Calculated properties

formula; space group; system; functional; remark; highest phonon wavenumber at q = 0 (without LO–TO splitting) [cm⁻¹]; experiment
TaPd; P4/nmm; uniaxially strained by +1.6% along [100]; EAM (force field); without LO-TO splitting; 162; -
Au2SnSb2; R-3m; -; PET-OMat-S (machine-learned potential); without LO-TO splitting; 109; -
Zr2WTi3; R-3m; -; DFT-PBEsol; without LO-TO splitting; 286; -
GePtO4; I41md; -; DFT-PBEsol; without LO-TO splitting; 818; -
Hf2PtSe3Te3; Cm; uniaxially strained by -3% along [010]; rVV10; without LO-TO splitting; 208; -
ScCoPdIn; F-43m; -; MACE-MPA-0 (machine-learned potential); without LO-TO splitting; 195; -
CsAuF6; R-3; -; DFT-PBEsol; without LO-TO splitting; 614; highest zone-centre phonon 640 cm⁻¹ (powder, infrared absorption)
RbMgCl3; Pm-3m; under biaxial strain of +1% in the (110) plane, other dimensions fixed; WC; without LO-TO splitting; 280; -
SrCaAg4S4; C2/m; -; DFT-r2SCAN; without LO-TO splitting; 270; -
AgAu2TeSe3Br; Cm; -; DFT-PBEsol; without LO-TO splitting; 218; -
MgIr3; Imm2; -; DFT-PBEsol; without LO-TO splitting; 346; -
NaCuHgSnSSe3; P1; -; DFT-PBEsol; without LO-TO splitting; 317; -
BaSrPb2O6; Imm2; -; DFT-PBEsol; without LO-TO splitting; 593; -
LaFe2Ge2; I4/mmm; -; DFT-r2SCAN; without LO-TO splitting; 317; -
YScGe; P4/nmm; -; PET-OMat-S (machine-learned potential); without LO-TO splitting; 256; -
RbLiZnSe2; I-4m2; -; SevenNet-0 (machine-learned potential); without LO-TO splitting; 298; -
Ti2MoNi; P4/mmm; -; DFT-PBEsol; without LO-TO splitting; 309; -
solid hydrogen peroxide (HO); -; external pressure of 6 GPa; vdW-DF-cx; without LO-TO splitting; 2689; -
SrZnSn; P63/mmc; -; DFT-HSE06; without LO-TO splitting; 190; -
MgTiCu4; Cmmm; -; PET-OMAD-S (machine-learned potential); without LO-TO splitting; 311; -
ZnAl4Sb4S; R3m; -; PET-OMat-S (machine-learned potential); without LO-TO splitting; 420; -
Sc3Pt2In; P4/mmm; -; DFT-PBEsol; without LO-TO splitting; 279; -
Cd3Hg2S4Te; Imm2; -3% equibiaxial strain in (100); Stillinger-Weber (force field); without LO-TO splitting; 386; -
Hf2WNi; P4/mmm; lattice parameters set to Ti2WNi values; DFT-HSE06; without LO-TO splitting; 223; -
HgF2; Pnma; +3% [100] uniaxial strain, lateral dimensions fixed; DFT-PBEsol; without LO-TO splitting; 356; -
Ni2Cu2Al; I4/mmm; -; PET-OMat-S (machine-learned potential); without LO-TO splitting; 327; -
TiAs2S6; R3; +0.75% biaxial strain in the (0001) plane; HSE06+D3; without LO-TO splitting; 423; -
Zn2ZrO4; Imma; -; DFT-r2SCAN; without LO-TO splitting; 668; -
C40 NbGe2; -; -; SevenNet-l3i5 (machine-learned potential); without LO-TO splitting; 273; -
Mo3Al; Immm; -; MACE-MPA-0 (machine-learned potential); without LO-TO splitting; 290; -
ordered Cd0.5Mg0.5O; P63/mmc; -; DFT-r2SCAN; without LO-TO splitting; 864; -
Al2B3N5; I-4m2; at 2 GPa; r2SCAN+D4; without LO-TO splitting; 1150; -